DFT results

Fe4O5 (Cmcm) by DFT (r2SCAN) -> isotropic shear modulus 76.9 GPa, isotropic modulus of elasticity E 205 GPa, polycrystalline Poisson's ratio ν 0.332, stiffness matrix element C11 346 GPa, stiffness matrix element C12 149 GPa, stiffness matrix element C13 130 GPa
grossular garnet Al2Ca3Si3O12 by DFT (LDA) -> isotropic shear modulus 108 GPa, isotropic modulus of elasticity E 270 GPa, polycrystalline Poisson's ratio ν 0.246, stiffness matrix element C11 333 GPa, stiffness matrix element C12 98.6 GPa, stiffness matrix element C13 98.6 GPa [measured: shear modulus = 106.9 GPa (grossular garnet, 300 K, isotropic average), Poisson's ratio = 0.237 (grossular garnet, 300 K, isotropic average from elastic moduli), C11 = 321.7 GPa (grossular, garnet, single crystal, 298 K, 99 mol% grossular), C12 = 92.2 GPa (grossular garnet, single crystal, 300 K)]
vuorelainenite (V2MnO4) by optB88-vdW -> isotropic shear modulus 32.3 GPa, isotropic modulus of elasticity E 91.3 GPa, polycrystalline Poisson's ratio ν 0.413, stiffness matrix element C11 204 GPa, stiffness matrix element C12 161 GPa, stiffness matrix element C13 161 GPa
half-Heusler CoZrSb by DFT (r2SCAN) -> isotropic shear modulus 86.1 GPa, isotropic modulus of elasticity E 216 GPa, polycrystalline Poisson's ratio ν 0.254, stiffness matrix element C11 293 GPa, stiffness matrix element C12 72.6 GPa, stiffness matrix element C13 72.6 GPa [measured: Young's modulus = 207 GPa (half-Heusler, polycrystal, PEM)]
MnSiO3 clinopyroxene by BEEF-vdW -> isotropic shear modulus 39.7 GPa, isotropic modulus of elasticity E 101 GPa, polycrystalline Poisson's ratio ν 0.269, stiffness matrix element C11 160 GPa, stiffness matrix element C12 64.0 GPa, stiffness matrix element C13 64.2 GPa
stolzite (WPbO4) by optB88-vdW -> isotropic shear modulus 26.5 GPa, isotropic modulus of elasticity E 71.0 GPa, polycrystalline Poisson's ratio ν 0.338, stiffness matrix element C11 112 GPa, stiffness matrix element C12 68.5 GPa, stiffness matrix element C13 52.4 GPa
tetragonal zircon VBiO4 by B3LYP -> isotropic shear modulus 38.1 GPa, isotropic modulus of elasticity E 103 GPa, polycrystalline Poisson's ratio ν 0.350, stiffness matrix element C11 181 GPa, stiffness matrix element C12 44.4 GPa, stiffness matrix element C13 86.5 GPa
zircon-type LuPO4 (I41/amd) by DFT (r2SCAN) -> isotropic shear modulus 75.7 GPa, isotropic modulus of elasticity E 197 GPa, polycrystalline Poisson's ratio ν 0.298, stiffness matrix element C11 304 GPa, stiffness matrix element C12 33.3 GPa, stiffness matrix element C13 108 GPa [measured: shear modulus = 73.3 GPa (Hill average of elastic constants measured by Brillouin scattering), Young's modulus = 192.1 GPa (Hill average of elastic constants measured by Brillouin scattering), Poisson's ratio = 0.31 (Hill average of elastic constants measured by Brillouin scattering), C11 = 320 GPa (Brillouin scattering), C12 = 36 GPa (Brillouin scattering), C13 = 115 GPa (Brillouin scattering)]
MgIn2S4 (Imma) by vdW-DF2 -> isotropic shear modulus 23.8 GPa, isotropic modulus of elasticity E 62.6 GPa, polycrystalline Poisson's ratio ν 0.314
Ni31Si12 (P321) by RPBE -> isotropic shear modulus 63.8 GPa, isotropic modulus of elasticity E 172 GPa, polycrystalline Poisson's ratio ν 0.345, stiffness matrix element C11 280 GPa, stiffness matrix element C12 150 GPa, stiffness matrix element C13 132 GPa [measured: Ni31Si12 (P321): Young's modulus = 177 GPa (average for polycrystalline thin film)]
otavite (CdCO3) (R-3c) by B3LYP -> isotropic shear modulus 34.8 GPa, isotropic modulus of elasticity E 93.1 GPa, polycrystalline Poisson's ratio ν 0.337, stiffness matrix element C11 176 GPa, stiffness matrix element C12 88.1 GPa, stiffness matrix element C13 69.0 GPa
CsCl-type AgMg by BEEF-vdW -> isotropic shear modulus 26.2 GPa, isotropic modulus of elasticity E 68.5 GPa, polycrystalline Poisson's ratio ν 0.305, stiffness matrix element C11 75.0 GPa, stiffness matrix element C12 50.5 GPa, stiffness matrix element C13 50.5 GPa [measured: C11 = 83.8 GPa (beta', single crystal, 300 K), C12 = 56.35 GPa (single crystal, 300 K, ultrasonic pulse-echo)]
B1 CaSe by vdW-DF2 -> isotropic shear modulus 32.1 GPa, isotropic modulus of elasticity E 78.2 GPa, polycrystalline Poisson's ratio ν 0.218, stiffness matrix element C11 99.8 GPa, stiffness matrix element C12 19.5 GPa, stiffness matrix element C13 19.5 GPa
bcc Cr by BLYP -> isotropic shear modulus 107 GPa, isotropic modulus of elasticity E 263 GPa, polycrystalline Poisson's ratio ν 0.229, stiffness matrix element C11 385 GPa, stiffness matrix element C12 50.9 GPa, stiffness matrix element C13 50.9 GPa [measured: shear modulus = 115.3 GPa (bcc), Young's modulus = 279 GPa (300 K, bulk), Poisson's ratio = 0.21 (bcc), C11 = 339.8 GPa (bcc, 298 K), C12 = 66 GPa (single crystal)]
orthorhombic VInO4 by rev-vdW-DF2 -> isotropic shear modulus 41.4 GPa, isotropic modulus of elasticity E 106 GPa, polycrystalline Poisson's ratio ν 0.278, stiffness matrix element C11 198 GPa, stiffness matrix element C12 62.6 GPa, stiffness matrix element C13 70.8 GPa
CsCl-type TlCl by MS2 -> isotropic shear modulus 11.2 GPa, isotropic modulus of elasticity E 29.7 GPa, polycrystalline Poisson's ratio ν 0.327, stiffness matrix element C11 46.2 GPa, stiffness matrix element C12 19.7 GPa, stiffness matrix element C13 19.7 GPa [measured: shear modulus = 9.3 GPa, Young's modulus = 25 GPa, Poisson's ratio = 0.33, C11 = 40.1 GPa (single crystal), C12 = 15.5 GPa (cubic, single crystal, 298 K)]
Pt by MS2 -> isotropic shear modulus 59.3 GPa, isotropic modulus of elasticity E 167 GPa, polycrystalline Poisson's ratio ν 0.406, stiffness matrix element C11 361 GPa, stiffness matrix element C12 265 GPa, stiffness matrix element C13 265 GPa [measured: shear modulus = 61 GPa (fcc, commercial purity), Young's modulus = 170 GPa (polycrystal, wire), Poisson's ratio = 0.39 (298 K, annealed), C11 = 348.7 GPa (single crystal, 300 K, inelastic X-ray scattering), C12 = 245.8 GPa (single crystal, 300 K, inelastic X-ray scattering)]
scheelite WCaO4 by vdW-DF3-opt2 -> isotropic shear modulus 35.8 GPa, isotropic modulus of elasticity E 94.0 GPa, polycrystalline Poisson's ratio ν 0.311, stiffness matrix element C11 149 GPa, stiffness matrix element C12 67.2 GPa, stiffness matrix element C13 47.2 GPa [measured: shear modulus = 37.4 GPa (scheelite, single crystal, 298 K, isotropic average), Young's modulus = 96 GPa, Poisson's ratio = 0.29, C11 = 146 GPa (tetragonal, single crystal, 298 K), C12 = 55.4 GPa (single crystal, 293 K), C13 = 50.4 GPa (single crystal, 293 K)]
wolframite InTaO4 (P2/c) by vdW-DF2 -> isotropic shear modulus 64.9 GPa, isotropic modulus of elasticity E 171 GPa, polycrystalline Poisson's ratio ν 0.316, stiffness matrix element C11 222 GPa, stiffness matrix element C12 123 GPa, stiffness matrix element C13 124 GPa
ThO2 (Fm-3m) by HSEsol -> isotropic shear modulus 103 GPa, isotropic modulus of elasticity E 267 GPa, polycrystalline Poisson's ratio ν 0.293, stiffness matrix element C11 397 GPa, stiffness matrix element C12 124 GPa, stiffness matrix element C13 124 GPa [measured: shear modulus = 100.6 GPa (polycrystal, 298 K, resonance), Young's modulus = 248 GPa, Poisson's ratio = 0.275 (ceramic, density 9.722 g/cm3), C11 = 367 GPa (fluorite, single crystal), C12 = 106 GPa (fluorite, single crystal, 300 K, ultrasonic pulse-echo)]
ilmenite FeTiO3 (R-3) by DFT (r2SCAN) -> isotropic shear modulus 70.9 GPa, isotropic modulus of elasticity E 190 GPa, polycrystalline Poisson's ratio ν 0.342, stiffness matrix element C11 340 GPa, stiffness matrix element C12 162 GPa, stiffness matrix element C13 140 GPa
MnCsBr3 (P63/mmc) by RPBE -> isotropic shear modulus 2.73 GPa, isotropic modulus of elasticity E 7.38 GPa, polycrystalline Poisson's ratio ν 0.351, stiffness matrix element C11 13.3 GPa, stiffness matrix element C12 5.1 GPa, stiffness matrix element C13 2.9 GPa
NaI (Fm-3m) by DFT (LDA) -> isotropic shear modulus 10.8 GPa, isotropic modulus of elasticity E 27.5 GPa, polycrystalline Poisson's ratio ν 0.279, stiffness matrix element C11 44.4 GPa, stiffness matrix element C12 9.0 GPa, stiffness matrix element C13 9.0 GPa [measured: shear modulus = 8.4 GPa, Young's modulus = 22 GPa, Poisson's ratio = 0.271 (rock salt, single crystal, 295 K, Hill average of single-crystal constants, ultrasonic pulse), C11 = 30.07 GPa (300 K), C12 = 9 GPa (cubic, single crystal, 298 K)]
rutile MnF2 by SCAN -> isotropic shear modulus 30.7 GPa, isotropic modulus of elasticity E 83.8 GPa, polycrystalline Poisson's ratio ν 0.364, stiffness matrix element C11 118 GPa, stiffness matrix element C12 95.2 GPa, stiffness matrix element C13 83.0 GPa [measured: shear modulus = 31.65 GPa (rutile, 300 K, Hill average of single-crystal constants, pulse ultrasonic), Poisson's ratio = 0.349 (rutile, 293 K, Hill average of single-crystal constants, pulse ultrasonic), C11 = 105 GPa (single crystal, 200 K, ultrasonic velocity), C12 = 82 GPa (single crystal, 200 K, ultrasonic velocity), C13 = 71 GPa (rutile, single crystal, resonance frequency)]
zinc-blende AlP (F-43m) by r2SCAN0 -> isotropic shear modulus 53.8 GPa, isotropic modulus of elasticity E 136 GPa, polycrystalline Poisson's ratio ν 0.261, stiffness matrix element C11 144 GPa, stiffness matrix element C12 70.3 GPa, stiffness matrix element C13 70.3 GPa
spodumene (AlLiSi2O6) by DFT (r2SCAN) -> isotropic shear modulus 86.8 GPa, isotropic modulus of elasticity E 218 GPa, polycrystalline Poisson's ratio ν 0.253, stiffness matrix element C12 95.3 GPa, stiffness matrix element C13 103 GPa, stiffness matrix element C33 290 GPa [measured: shear modulus = 72 GPa (spodumene, single crystal, 298 K, isotropic aggregate value), Poisson's ratio = 0.26 (spodumene, isotropic Voigt-Reuss-Hill average from single-crystal elastic constants); AlLiSi2O6 (keatite type, P41212): Young's modulus = 118 GPa (ceramic)]
karrooite (MgTi2O5) (Cmcm) by DFT (PBEsol) -> isotropic shear modulus 74.2 GPa, isotropic modulus of elasticity E 195 GPa, polycrystalline Poisson's ratio ν 0.311, stiffness matrix element C11 318 GPa, stiffness matrix element C12 154 GPa, stiffness matrix element C13 108 GPa [measured: Young's modulus = 250 GPa (298 K)]
ReB4 (P63/mmc) by DFT (PBE) -> isotropic shear modulus 223 GPa, isotropic modulus of elasticity E 540 GPa, polycrystalline Poisson's ratio ν 0.210, stiffness matrix element C11 568 GPa, stiffness matrix element C12 125 GPa, stiffness matrix element C13 121 GPa
hexagonal ReB2 (P63/mmc) by DFT (PBE) -> isotropic shear modulus 274 GPa, isotropic modulus of elasticity E 647 GPa, polycrystalline Poisson's ratio ν 0.182, stiffness matrix element C11 638 GPa, stiffness matrix element C12 158 GPa, stiffness matrix element C13 124 GPa [measured: shear modulus = 276 GPa (polycrystal, 300 K, resonant ultrasound spectroscopy), Young's modulus = 712 GPa, Poisson's ratio = 0.21 (hexagonal ReB2 type, 295 K, resonant ultrasound spectroscopy), C11 = 674 GPa (hexagonal ReB2 type, 295 K, resonant ultrasound spectroscopy), C12 = 192 GPa (hexagonal ReB2 type, 295 K, resonant ultrasound spectroscopy), C13 = 185 GPa (295 K, resonant ultrasound spectroscopy)]
Zr2La2O7 (Fd-3m) by revTPSS -> isotropic shear modulus 86.0 GPa, isotropic modulus of elasticity E 220 GPa, polycrystalline Poisson's ratio ν 0.276, stiffness matrix element C11 271 GPa, stiffness matrix element C12 110 GPa, stiffness matrix element C13 110 GPa [measured: shear modulus = 94.2 GPa (pyrochlore, ceramic, 298 K, fully dense value, ultrasonic pulse-echo), Young's modulus = 238.8 GPa (pyrochlore, ceramic, 298 K, fully dense value, ultrasonic pulse-echo), Poisson's ratio = 0.28]
orthorhombic perovskite AlScO3 by SCAN -> isotropic shear modulus 136 GPa, isotropic modulus of elasticity E 342 GPa, polycrystalline Poisson's ratio ν 0.258, stiffness matrix element C11 474 GPa, stiffness matrix element C12 159 GPa, stiffness matrix element C13 142 GPa [measured: shear modulus = 140 GPa (perovskite, isotropic aggregate)]
rock-salt VN by PBE0 -> isotropic shear modulus 198 GPa, isotropic modulus of elasticity E 476 GPa, polycrystalline Poisson's ratio ν 0.205, stiffness matrix element C11 646 GPa, stiffness matrix element C12 80.5 GPa, stiffness matrix element C13 80.5 GPa [measured: shear modulus = 159 GPa (isotropic average), Young's modulus = 380 GPa (cubic, 298 K); VN (Fm-3m): Poisson's ratio = 0.256 (film, VRH average of measured elastic constants), C11 = 533 GPa (film, line-focus acoustic microscopy), C12 = 135 GPa (film, line-focus acoustic microscopy)]